First-principles data

Ta$_{2}$W$_{2}$Cu (space group I4/mmm, #139)
functional: LAK
volume: 16.5 A^3/atom

BaPdO$_{3}$ (space group C2/m, #12)
functional: PBEsol
volume: 14.6 A^3/atom

SnGe$_{4}$ (space group Imma, #74), (100) biaxial strain, ε = +1.2%
functional: PET-OMat-S (machine-learned potential)
volume: 26.9 A^3/atom

CsLiZrF$_{6}$ (space group P312, #149)
functional: r²SCAN+D3(BJ)-ATM
volume: 18.4 A^3/atom

Cu$_{2}$CaGeTe$_{4}$ (space group I-42m, #121)
functional: LDA
volume: 29.1 A^3/atom

SnO$_{2}$ (space group I-4, #82)
functional: PBEsol
volume: 23.0 A^3/atom
expt.: SnO2 (P42/mnm): volume = 11.91 Å³/atom (diffraction)

Tl$_{2}$PtF$_{6}$ (space group Fm-3m, #225)
functional: vdW-DF2
volume: 19.3 A^3/atom

TiSiO4 (space group Cmmm)
functional: r²SCAN
volume: 9.1 A^3/atom

Te$_{3}$SeO$_{8}$ (space group C2, #5), external pressure of 8 GPa
functional: HSEsol
volume: 12.5 A^3/atom
expt.: Te3SeO8 (P-1) at ambient pressure: volume = 14.64 Å³/atom (diffraction)

Ga$_{3}$AlP$_{4}$ (space group P-4m2, #115), (001) biaxial strain, ε = +0.75%
functional: r²SCAN
volume: 20.5 A^3/atom

LaCo (space group R-3m, #166)
functional: HSE06
volume: 25.3 A^3/atom

TaNbMo3 (space group R3m)
functional: PBEsol
volume: 16.1 A^3/atom

MnCo$_{2}$Ni$_{2}$ (space group C2/m, #12)
functional: HSE06
remark: doubtful
volume: 12.3 A^3/atom

WV$_{3}$N$_{4}$ (space group P3m1, #156)
functional: HISS+SOC
volume: 10.6 A^3/atom

NiAs-type AlAs
functional: PET-OMAD-S (machine-learned potential)
volume: 18.0 A^3/atom
expt.: AlAs (F-43m): volume = 22.67 Å³/atom (diffraction)

B3 MgTe, [001] axis strained uniaxially by -3.6%
functional: PET-OMat-S+D3(BJ) (machine-learned potential)
volume: 32.8 A^3/atom
expt.: unstrained MgTe (P63mc): volume = 33.00 Å³/atom (diffraction)

MgCd$_{7}$SSe$_{7}$ (space group P3m1, #156), (0001) biaxial strain, ε = -0.5%
functional: r²SCAN
volume: 27.9 A^3/atom

Ca$_{3}$Cd$_{2}$P$_{4}$ (space group C2/m, #12)
functional: PET-OMat-S (machine-learned potential)
volume: 22.6 A^3/atom

Mg$_{2}$CoZn$_{2}$Cu (space group C2/m, #12)
functional: r²SCAN+rVV10
volume: 14.2 A^3/atom

Sr$_{5}$MgO$_{6}$ (space group C2/m, #12), (100) biaxial strain, ε = +1%
functional: rigid-ion Morse (force field)
volume: 16.0 A^3/atom

Ti$_{2}$Ir$_{2}$NiCuAl$_{2}$ (space group P-4m2, #115)
functional: r²SCAN
volume: 13.7 A^3/atom

MgAs$_{4}$ (space group P2$_{1}$/c, #14)
functional: PBEsol+D3
volume: 22.7 A^3/atom
expt.: MgAs4 (P41212): volume = 22.91 Å³/atom (diffraction)

LaPtNiZn (space group R3m)
functional: PET-OMat-S (machine-learned potential)
volume: 19.8 A^3/atom

ZrSi$_{2}$Ge (space group I4/mmm, #139)
functional: rev-vdW-DF2
volume: 16.9 A^3/atom